GGA-PBEsol predicts that Au3Pd2Cu2Al2 (P3m1) (+0.75% uniaxial strain along [0001]) has a cell volume per atom of 14.9 A^3/atom.

rVV10 predicts that B4N3Sb (Amm2, #38) has a cell volume per atom of 15.4 A^3/atom.

rSCAN predicts that hexagonal diamond Sn has a cell volume per atom of 35.3 A^3/atom. Measurements on Sn (I41/amd) find a volume of 27.06 Å³/atom (298 K, diffraction).

r²SCAN gives ScNbC2 (P4/mmm) a cell volume per atom of 11.7 A^3/atom.

GGA-PBE predicts that LaTiNS2 (I2_12_12_1, #24) has a cell volume per atom of 18.3 A^3/atom.

r²SCAN predicts that tantalum niobium carbide (TaNbC2) (P4/mmm, #123) has a cell volume per atom of 11.2 A^3/atom.

PET-OMAD-S (machine-learned potential) gives indium gallium aluminum phosphide (In2Ga5AlP8) (P3m1, #156) a cell volume per atom of 21.5 A^3/atom.

PET-MAD-S 1.6 (machine-learned potential) gives GeScGaTe4 (I-4m2) a cell volume per atom of 28.6 A^3/atom.

GGA-PBE gives VFeIrGe (F-43m) (remark: not the ground state) a cell volume per atom of 13.3 A^3/atom.

GGA-PBEsol gives indium gallium aluminum nitride (InGaAl4N6) (Cm, #8) (-1.6% biaxial strain parallel to (100)) a cell volume per atom of 11.1 A^3/atom.

CHGNet 0.3.0 (machine-learned potential) gives tungsten oxide (W3O8) (Cmmm, #65) (+0.75% biaxial strain parallel to (001)) a cell volume per atom of 12.3 A^3/atom.

GGA-PBEsol predicts that Rb2TlBiCl6 (Fm-3m) has a cell volume per atom of 35.8 A^3/atom.